DFT results

In2AlAsSb2 [F222], -1.5% biaxial strain in the (001) plane
functional: TPSS
DOS near EF (about ±0.2 eV): 0.416 states/eV per atom
average in-plane stress (tensile positive): -1.671 GPa

Ca2TiMnO6 [Fm-3m]
functional: PBE
remark: not the ground state
electron effective mass: 0.52 m₀

HfTi3O8 [P2], +1% biaxial strain in the (001) plane
functional: r²SCAN
remark: doubtful
electron effective mass: 3.45 m₀

BaMnSb2 [I4/mmm]
functional: PBEsol
maximum local spin moment: 3.648 μB
experiment: ordered moment = 3.95 μB (for Mn, at 4 K, by neutron diffraction, on a single crystal)

Cd2Bi2Te5 [P-3m1], +1.5% uniaxial strain along [1-100], other dimensions held
functional: rev-vdW-DF2
E(ε) − E(0): 0.965 meV atom⁻¹
longitudinal stress in uniaxial tension (+) or compression (−): 0.705 GPa

NaLiS2 [P63/mmc]
functional: PBEsol
bulk elastic modulus: 33 GPa

PbGeSiS6 [P2]
functional: r²SCAN
remark: doubtful: it includes the strain energy of another functional's geometry
formation energy from the elements: -0.18 eV/atom

Ba2ZrTiO6 [Fm-3m], -1.5% uniaxial strain along [111]
functional: GW (G0W0@PBE)
calculated band-gap energy: 3.68 eV
experiment: unstrained Ba2ZrTiO6 (alloy, Pm-3m): band gap = 3.3 eV (diffuse reflectance)